We ran LDA on the (001) surface of SeS (P4/mmm) (16.5 Å film) and found that its work function is 5.70 eV.
When the ordered Mg0.5Cd0.5Se(10-10) surface (P63mc) (11.2 Å film) is calculated with RPBE, the CBM depth below vacuum is 4.27 eV.
We ran PET-OMAD-S (machine-learned potential) on In2GaAl3N6 (P31m) and found that its V/N is 12.2 Å3/atom.
We ran PBE on Ti2SiGe (P-6m2) (remark: doubtful: it includes the strain energy of another functional's geometry) and found that its formation energy is -0.39 eV per atom.
When Cd_i× in greenockite (CdS) (36-atom cell) is calculated with r²SCANh, the theoretical max. energy gap near EF is 1.185 eV and the theoretical HOMO-LUMO gap is 1.002 eV. As measured, undoped CdS (P63mc) has a band gap of 2.4 eV (bulk).
When Hf4Nb2CN5 (P-3m1) is calculated with LDA, the DOS within ~0.4 eV of EF is 0.243 states/eV per atom.
We ran PBE on the ordered NiSi0.5Ge0.5(010) surface (Pmc21) (11.5 Å film) and found that its surface formation energy is 1.87 J/m².
When AlAs (Imm2) (under -1.5% of biaxial strain in the (110) plane) is calculated with PBEsol, the theoretical max. energy gap near EF is 1.133 eV and the theoretical HOMO-LUMO gap is 1.133 eV. Measurements on unstrained AlAs (zinc blende, F-43m) find a band gap of 2.15 eV (300 K, indirect).
We ran LDA on the (100) surface of Ag2GeS3 (Cmc21) (17.5 Å film) and found that its CBM depth below vacuum is 4.95 eV.
When Sn_Al (site 2 of 3) in Ga4Al3As7 (R3m) (1 in 9) is calculated with r²SCAN+rVV10 (remark: doubtful: it includes the strain energy of another functional's geometry), the energy of substitution is 2.07 eV.
When alumotantite (AlTaO4) is calculated with LDA, the theoretical max. energy gap near EF is 3.160 eV and the theoretical HOMO-LUMO gap is 3.160 eV.
When the (0001) surface of WMo2 (P-3m1) (5.4 Å film) is calculated with LDA (remark: doubtful: it includes the strain energy of another functional's geometry), the surface formation energy is 3.53 J/m².
When the HgMg3S2Se2(11-20) surface (P3m1) (8.3 Å film) is calculated with HSE06@PBE, the ionization potential (IP) is 6.65 eV.
We ran PBE+D3(BJ) on a nanosheet of ordered W0.5Mo0.5Te2 (Pm) (1 layer) and found that its energy of cleavage is 0.57 J/m².
When As substituting for Se in a sheet of MoSe2 (1 in 24) is calculated with PBEsol (remark: doubtful), the work function is 5.45 eV.
We ran HSE06+D3(BJ) on a sheet of CdI2 (R3m) (1 layer) and found that its ionization potential (IP) is 6.96 eV.
When a sheet of TiPBr (Pmmn) (2 layers) is calculated with LDA (VWN), the DOS within ~0.2 eV of EF is 0.215 states/eV per atom.
When the RhNiAs(100) surface (P4/nmm) (3.6 Å film) is calculated with SevenNet-l3i5 (machine-learned potential), the surface formation energy is 1.22 J/m².
When a nanosheet of ordered Zr0.75Hf0.25Se2 (Pmm2) (1 layer) is calculated with PET-OMat-S+D3(BJ) (machine-learned potential), the energy of cleavage is 0.36 J/m².
We ran WC on the (100) surface of GaPO4 (I-4) (7.4 Å film) and found that its theoretical direct band gap is 3.233 eV. In the lab, bulk GaPO4 (P3121) shows a band gap of 7.1 eV.
When TiVO3 (R3c) is calculated with LDA, the magnetic moment is 0.26 Bohr magnetons per atom.
When GeSi3C3Sn (Pm) is calculated with r2SCAN, the unit cell dimension a is 5.920 angstrom, the b lattice parameter is 3.369 angstrom, the unit-cell parameter c is 11.24 angstrom and the lattice angle β of the conventional cell is 90.04 degrees.
When a neutral S vacancy in a sheet of WSSe (36-atom cell) is calculated with PBEsol (remark: doubtful), the CBM depth below vacuum is 4.47 eV.
When the In3AlGaN2As3(010) surface (Cm) (5.8 Å film) is calculated with LDA (remark: doubtful: it includes the strain energy of another functional's geometry), the surface formation energy is 0.76 J/m².